First-principles data

[r2SCAN meta-GGA] Mo3Al2C (P4132), +1.5% biaxial strain in the (110) plane: theoretical band gap = 0.00 eV [experiment: unstrained Mo3Al2C (P4132): band gap = 0 eV (a metal, no gap)]
[PET-OMat-S (machine-learned potential)] Pd₅Re (Cmmm, orthorhombic), (001) biaxial strain, ε = +2.4%: volume = 15.4 Å³ per atom
[r2SCAN meta-GGA] Pt₇Ta (Fm3̄m, cubic): energy of formation = -0.34 eV per atom
[TPSS] FeMoO₆Pb₂ (P4/mmm, tetragonal): density of states within about 0.2 eV of the Fermi level = 0.271 states/eV per atom, spin polarisation near the Fermi level = -57.37 %, largest spin moment on one atom = 3.650 μB
[HSEsol] tantalum dioxide (I4₁/a, tetragonal): volume = 11.5 Å³ per atom [experiment: volume = 11.31 Å³/atom (diffraction)]
[r2SCAN meta-GGA] rock-salt HgTe (Fm-3m), at 2 GPa: lattice constant a = 6.029 Å, density = 9.950 g/cm³, mean distance to the nearest neighbour = 3.014 Å, shortest distance from Hg to its first shell of neighbours = 3.014 Å, longest distance from Hg to its first shell of neighbours = 3.014 Å, change in volume = -3.346 % [experiment: HgTe (F-43m) at ambient pressure: density = 8.079 g/cm³ (single crystal, 290 K)]
[PBEsol+SOC] O₁₂Ru₇Si₂ (C2/c, monoclinic), at the lattice parameters of Fe₇Si₂O₁₂: net moment = 0.24 μB per atom
[r²SCAN+D3(BJ)] C24H18N6 (P-1) (remark: without LO-TO splitting): top optical phonon = 3302 cm⁻¹